Calculated properties

Crystal & Space group & System & experiment & Method & Remark & Atomic volume [A^3/atom] \\
\hline
magnesium aluminum tin oxide (MgAl$_2$SnO$_6$) & R3 & (0001) biaxial strain, ε = +1.5% & - & MACE-MPA-0 (machine-learned potential) & - & 10.3 \\
SrNbNiAs2 & I-4m2 & - & - & r2SCAN+rVV10 & - & 20.5 \\
Ba2IrO4 & I4/mmm & -0.5% biaxial strain in the (110) plane & - & PET-MAD-S 1.6 (machine-learned potential) & - & 15.2 \\
Sn5GeC4 & Imm2 & - & - & DFT (r2SCAN) & - & 18.1 \\
intermetallic PdPt$_2$Bi$_2$ & R-3m & (0001) biaxial strain, ε = -1% & - & DFT (r2SCAN) & - & 21.2 \\
magnesium yttrium fluoride (MgY$_2$F$_8$) & C2/m & [010] axis strained uniaxially by +3% & - & DFT (LDA) & - & 12.6 \\
magnesium zirconium nitride (Mg$_2$ZrN$_2$) & P-3m1 & - & - & DFT (LDA) & - & 13.3 \\
TiMo$_3$CN$_3$ & P3m1 & - & - & SevenNet-l3i5 (machine-learned potential) & - & 10.2 \\
Li6PO5I & F-43m & - & - & r2SCAN+D4 & - & 11.3 \\
ordered Rb$_2$S$_{0.5}$Se$_{0.5}$ & R-3m & - & - & PET-OMAD-S (machine-learned potential) & - & 39.7 \\
Sn$_2$PbSSeTe & I4mm & - & - & DFT-PBEsol & - & 27.8 \\
intermetallic WMnRuAl & F-43m & - & - & hybrid DFT (HSE06) & - & 13.2 \\
niobium vanadium carbide (NbV$_2$C$_2$) & R-3m & - & - & DFT (r2SCAN) & - & 11.1 \\
LuHfSbO$_6$ & P312 & - & - & SevenNet-0+D3(BJ) (machine-learned potential) & - & 12.8 \\
3R-WS$_2$ & - & under 1.5 GPa pressure & WS2 (R3m) at ambient pressure: volume 17.74 Å³/atom (diffraction) & rev-vdW-DF2 & - & 17.4 \\
intermetallic Ba$_2$Mg$_3$Al & R-3m & - & Ba2Mg3Al (P63/mmc): volume 29.41 Å³/atom (293 K, diffraction) & OFR2 & - & 30.4 \\
BaMgSbH & P3m1 & - & - & DFT-PBEsol & - & 24.4 \\
InB$_4$N$_3$P$_2$ & Imm2 & - & - & PET-MAD-S 1.6 (machine-learned potential) & - & 10.2 \\
intermetallic BaSrCa$_2$Sn$_2$ & Pmn2$_1$ & - & - & CAM-B3LYP+SOC & - & 36.6 \\
Cu2SnGaP4 & I-4 & - & - & MACE-MPA-0 (machine-learned potential) & - & 20.7 \\
Al4NP3 & Amm2 & at 4 GPa & - & WC & - & 16.9 \\
intermetallic BaPt$_2$In$_2$ & I4/mmm & under 3 GPa pressure & - & DFT-PBEsol & - & 22.9 \\
ordered MgS$_{0.2}$Se$_{0.8}$ & I4/mmm & - & - & DFT-PBEsol & - & 19.7 \\
lithium oxide (Li$_2$O) & Fm-3m & (110) biaxial strain, ε = -4.5% & unstrained Li2O (Fm-3m): volume 8.23 Å³/atom (diffraction) & PET-OMat-S (machine-learned potential) & - & 7.7 \\
Sn$_4$C$_3$Ge & I-42m & - & - & vdW-DF-cx & - & 19.3 \\
ZrTiHfS6 & Cm, monoclinic & - & - & r2SCAN+rVV10 & - & 21.6 \\
niobium germanide (NbGe$_2$) & Fddd & - & - & r2SCAN+SOC & - & 16.3 \\
CuPS & Pnma & - & - & PET-MAD-S 1.6 (machine-learned potential) & - & 17.3 \\
Na$_2$HgSnSe$_3$S & P1 & - & - & SevenNet-0 (machine-learned potential) & - & 30.9 \\
strontium nickel ruthenium germanide (SrNiRuGe$_2$) & I-4m2 & (001) biaxial strain, ε = +1.5% & - & DFT-PBEsol & - & 18.2 \\
CrRh2 & Immm & - & - & r2SCAN+rVV10 & not the ground state; doubtful: a missing or small moment may come from starting with too little spin, or none & 12.9 \\
silver cobalt tin sulfide (Ag$_2$CoSnS$_4$) & I-42m & (100) biaxial strain, ε = +0.8% & - & DFT (r2SCAN) & - & 22.6 \\